1. MgHgCdS3 (space group P3m1): DFT-PBEsol elastic Debye temperature θ_D 214.1 K
2. orthorhombic MnCo (space group Pnma): DFT-r2SCAN elastic Debye temperature θ_D 659.4 K
3. trigonal Mg₃SeTe₂ (space group P3̄m1): DFT-PBEsol elastic Debye temperature θ_D 315.0 K, reciprocal of the direction-averaged inverse hole effective mass 0.316 m_e
4. orthorhombic Ba₂Rh₂Zn (space group Immm): PET-MAD-S 1.6 (machine-learned potential) elastic Debye temperature θ_D 182.0 K
5. orthorhombic TiTe₃Se (space group Ama2), lattice fixed to that of HfTe₃Se: DFT-r2SCAN elastic Debye temperature θ_D 198.6 K
6. monoclinic Ga₄AlN₃As₂ (space group Cm): PET-OMAD-S (machine-learned potential) elastic Debye temperature θ_D 446.3 K
7. orthorhombic Zr₂NbRh₂ (space group Immm): DFT-HSE06 elastic Debye temperature θ_D 280.8 K
8. tetragonal Sc₂OsCu (space group P4/mmm): DFT-PBEsol elastic Debye temperature θ_D 338.4 K
9. tetragonal ordered Mg₀.₅Cd₀.₅Te (space group P4̄m2): DFT (LDA) elastic Debye temperature θ_D 172.2 K
10. tetragonal Hf₂ZrSiSe₈ (space group P4̄2m): DFT-PBEsol elastic Debye temperature θ_D 206.1 K
11. tetragonal ordered CdSe₀.₅Te₀.₅ (space group P4̄m2): PET-MAD-S 1.6+D3(BJ) (machine-learned potential) elastic Debye temperature θ_D 163.4 K
12. monoclinic In₂Ti₂O₇ (space group C2/m): DFT-PBEsol elastic Debye temperature θ_D 417.2 K
13. monoclinic BePbPSb (space group Cc): DFT-HSE06 elastic Debye temperature θ_D 280.5 K
14. MgB2S4 (space group I4/m): DFT-r2SCAN elastic Debye temperature θ_D 453.7 K
15. tetragonal LiHg₂AlSe₄ (space group I4̄): DFT-r2SCAN elastic Debye temperature θ_D 188.9 K
16. orthorhombic Lu₂Cu₂SrPbSe₆ (space group Amm2): DFT-PBEsol elastic Debye temperature θ_D 173.3 K
17. orthorhombic Ni₂Pd₂Sn₃ (space group Amm2), lattice fixed to that of Ni₂Cu₂Sn₃: DFT-r2SCAN elastic Debye temperature θ_D 221.3 K
18. monoclinic BiAlO₃ (space group P2₁/m): DFT-PBEsol elastic Debye temperature θ_D 344.6 K
19. tetragonal Rb₂SrF₂I₂ (space group I4/mmm): DFT-r2SCAN elastic Debye temperature θ_D 183.2 K
20. orthorhombic ordered Cd₀.₂Zn₀.₈Se₀.₂Te₀.₈ (space group Imm2): DFT-PBEsol elastic Debye temperature θ_D 216.4 K, reciprocal of the direction-averaged inverse hole effective mass 0.187 m_e
21. orthorhombic MoPt₃ (space group Pmmn): DFT-PBEsol elastic Debye temperature θ_D 329.6 K
22. orthorhombic MgSc₃O (space group Cmcm): SevenNet-0 (machine-learned potential) (remark: doubtful: it relaxed to a cell whose proportions differ from the given one's by over 8%) elastic Debye temperature θ_D 437.3 K
23. tetragonal PtCu₂Al (space group P4/mmm): DFT-r2SCAN elastic Debye temperature θ_D 338.7 K
24. trigonal RbIrS₂ (space group P3̄m1): DFT-PBEsol elastic Debye temperature θ_D 297.1 K
25. monoclinic SrSbO₃ (space group C2/m): DFT-r2SCAN elastic Debye temperature θ_D 394.7 K
26. Rb2Pb2PAs (space group P3m1): DFT-r2SCAN elastic Debye temperature θ_D 164.1 K
27. HgZn4S3Se2 (space group Imm2): DFT-r2SCAN elastic Debye temperature θ_D 266.2 K
28. Pt3Ag5 (space group Cmmm): DFT-PBEsol elastic Debye temperature θ_D 229.2 K
29. tetragonal ordered Cd₀.₅Hg₀.₅Se (space group P4/mmm): DFT-r2SCAN elastic Debye temperature θ_D 202.6 K
30. SrCu (space group Pm-3m): PET-OMAD-S (machine-learned potential) elastic Debye temperature θ_D 210.6 K
31. YSn3 (space group Cmcm), at 2 GPa: DFT-HSE06 elastic Debye temperature θ_D 268.2 K; vs experimental value: YSn3 (Pm-3m) at ambient pressure: Debye temperature = 210 K (calorimetric)
32. WMo2Ni (space group P4/mmm): DFT-PBEsol elastic Debye temperature θ_D 360.1 K